Q: What does r²SCAN give for TlTaF8 (Amm2)?
A: The volume is 13.4 Å³/atom.

Task: estimate the LDA result for Sn2CdS3 (I4/mmm).
Answer: volume 21.8 Å³/atom

Q: What does TASK give for Ga4NAs3 (P3m1)?
A: The density of states within about 0.2 eV of the Fermi level is 0.043 states/eV per atom.

Q: What does PBEsol give for NaGaSi (P4/nmm) (remark: doubtful)?
A: The density of states within about 0.2 eV of the Fermi level is 0.128 states/eV per atom.

Q: What does rev-vdW-DF2 give for Ca2BaI6 (P-31m) (at 1 GPa)?
A: The volume is 41.1 Å³/atom.

As measured, unstrained NiWO4 (P2/c) has a volume of 10.65 Å³/atom (diffraction).
Task: estimate the SevenNet-0 (machine-learned potential) result for NiWO4 (nickel tungstate) (P2/c) (+1% (010) biaxial strain).
Answer: volume 11.3 Å³/atom

Q: What does HSE06 give for CTe2 (carbon ditelluride) (P4_2/mnm) (at 2 GPa)?
A: The calculated smallest direct gap is 0.959 eV.

Task: estimate the AM05 result for hexagonal yttrium disilicide (+3.38% [1-100]/[11-20] shear strain).
Answer: density of states within about 0.2 eV of the Fermi level 0.574 states/eV per atom and mean Fermi velocity 6.824 10⁵ m/s

Task: estimate the PBEsol result for NbMoRu2Co4 (Cmmm).
Answer: density 10.58 g/cm³, mean distance to the nearest neighbour 2.567 Å, lattice constant a 7.317 Å, lattice constant b 7.350 Å, lattice constant c 3.657 Å and mean distance from the Ru site to its 12 nearest neighbours 2.591 Å

Task: estimate the rev-vdW-DF2 result for ordered Mg0.5Cd0.5Sn2O3 (Pm) (+2% (001) biaxial strain).
Answer: calculated smallest direct gap 0.988 eV

Task: estimate the rev-vdW-DF2 result for beta-tellurium dioxide (Pbca) (-0.8% uniaxial strain parallel to [001]).
Answer: energy relative to the unstrained cell 0.133 meV/atom and uniaxial stress, positive in tension -0.246 GPa

Q: What does PET-OMat-S (machine-learned potential) give for CoNi3Si2 (P-6m2) (remark: without LO-TO splitting)?
A: The highest zone-center phonon frequency is 400 cm-1.

Q: What does r²SCAN give for CaSeF (C2/m)?
A: The lowest optical phonon at the zone centre (negative if imaginary) is -40.95 cm⁻¹, the mean electronic relative permittivity is 3.631 and the long-wavelength refractive index (mean over directions) is 1.905.

Task: estimate the BEEF-vdW result for CoIn6 (P4/mmm).
Answer: calculated band gap 0.00 eV

Task: estimate the PBEsol result for MoFe2Ge (Ama2).
Answer: net magnetic moment 0.84 μB/atom

Task: estimate the HSE06+D3(BJ) result for XeC2O4F2 (C2/m) (at 3 GPa) (remark: doubtful).
Answer: hole mass (harmonic mean over directions) 3.059 m_e